DFT results

Ge2 Si1 in I41/amd, (001)-plane biaxial strain: +3%, cell clamped out of plane
functional: GFN1-xTB (tight binding)
calculated smallest direct gap: 0.192 eV

beta-cristobalite SiO2 in I-42d
functional: r²SCAN
volume per atom: 15.0 Å³ per atom
measured: SiO2 (P3221): volume = 12.56 Å³/atom (diffraction)

Al3 Cu1 Pt1 in P3m1, cell parameters taken from NiCuAl3
functional: GGA-PBEsol
out-of-plane (c-axis) ρλ product: 18.27 10⁻¹⁶ Ω m²

cubic BAs, (111) in-plane biaxial strain of -1.2%
functional: WC
reciprocal of the direction-averaged inverse hole effective mass: 0.233 m₀

Cd2 O6 Sn1 Ti1 in R3
functional: GGA-PBEsol
formation energy: -1.92 eV per atom

antifluorite Li2S in Fm-3m, (110) in-plane biaxial strain of -1.5%
functional: GW (G0W0 from PBE)
calculated smallest direct gap: 6.167 eV

zinc-blende CdSe, (001) in-plane biaxial strain of -1%
functional: RPBE
volume per atom: 30.9 Å³ per atom
measured: unstrained CdSe (P63mc): volume = 28.05 Å³/atom (diffraction)

L12 NbIr3
functional: GGA-PBE
density of electronic states g(E) within roughly 0.4 eV on either side of the Fermi level: 0.438 states/eV per atom

half-Heusler LiZnP
functional: HSE06@PBE
calculated E_gap: 1.91 eV
measured: band gap = 2.12 eV (95 K)

α-LiFeO2-type LiInO2, (001) in-plane biaxial strain of +1%
functional: WC
reciprocal of the direction-averaged inverse hole effective mass: 1.264 m₀

Al1 Ni1 in R-3m
functional: GGA-PBEsol
density of electronic states g(E) within roughly 0.2 eV on either side of the Fermi level: 0.391 states/eV per atom
Fermi-surface average of vF: 6.435 10⁵ m/s
isotropic shear modulus μ (Hill approximation): 66.55 GPa
Hill Young's modulus EH: 174.7 GPa
second-order elastic constant C11: 239.9 GPa
second-order elastic constant C12: 106.4 GPa
measured: Al1 Ni1 (Pm-3m): shear modulus = 70 GPa (single crystal, aggregate average of measured single-crystal constants); Al1 Ni1 (B2, Pm-3m): Young's modulus = 206 GPa

beta-Sn in I41/amd, (001) in-plane biaxial strain of +1.6%
functional: GFN1-xTB (tight binding)
total energy per atom referenced to zero strain: 9.289 meV atom⁻¹
average in-plane stress (σxx + σyy)/2 (tensile > 0): 4.086 GPa